Simulation summary

When Sc2HfO4S (P63/mmc) is calculated with GGA-PBE, the formation energy is -3.2 eV/atom.

We ran r²SCAN on the thorium cobalt boride ThCo2B2 (I4/mmm) and found that its volume is 13 Å³/atom.

When the uranium nickel phosphide UNi2P2 (I4/mmm) is calculated with GGA-PBE, the largest atomic moment is 1.73 μB, the magnetisation is 0.00 T, the size of the spin polarisation at Fermi level is 0.0 % and the lead of parallel spins over the best other order is -11 meV per magnetic atom.

When the rubidium lithium cadmium sulfide RbLiCd3S4 (Cm) is calculated with r²SCAN, the formation energy is -1.0 eV/atom.

We ran an optimally tuned hybrid with spin-orbit coupling on BaCd(SO4)2 (C2) and found that its calculated band gap is 8.6 eV.

When Pd(BF4)F (P-1) is calculated with r²SCAN, the formation energy is -2.3 eV/atom.

When elpasolite Rb2NaAlF6 is calculated with r²SCAN, the calculated band gap is 8.2 eV.

When the cesium silver iodide Cs3AgI4 (I-43m) is calculated with an optimally tuned hybrid (PBE-based, with a spin-orbit correction), the calculated excess of the least direct gap over the band gap, by the optimally tuned hybrid is 0.00 eV.

We ran r²SCAN on V3BC (P21/m) and found that its formation energy is -0.7 eV/atom.

We ran r²SCAN on the barium magnesium zinc germanide Ba2MgZnGe2 (P-4m2) and found that its shear modulus is 24 GPa and its Young's modulus is 59 GPa.

When intermetallic MgPd (P4/mmm) is calculated with GGA-PBE, the volume is 16 Å³/atom. In the lab, MgPd (Pm-3m) shows a volume of 15.19 Å³/atom (diffraction).

We ran r2SCAN+U on NiMoO3F (Cc) and found that its largest atomic moment is 1.66 μB, its magnetisation is 0.00 T and its lead of parallel spins over the best other order is -71.9 meV per magnetic atom.